Calculated properties

Q: What does PBEsol give for LaAuS2 (Pnnm)?
A: The K<sub>0</sub> is 53 GPa.

Q: What does PBEsol give for LaVO4 (Pban)?
A: The K<sub>0</sub> is 132 GPa.
When LaVO4 (P21/c) is measured, the bulk modulus is 106 GPa (equation of state).

Q: What does SevenNet-l3i5 (machine-learned potential) give for LaNaSeTe (R-3m)?
A: The K<sub>0</sub> is 36 GPa.

Task: estimate the PET-OMAD-S (machine-learned potential) result for NbZr<sub>2</sub>CN<sub>2</sub> (Imm2).
Answer: K<sub>0</sub> 249 GPa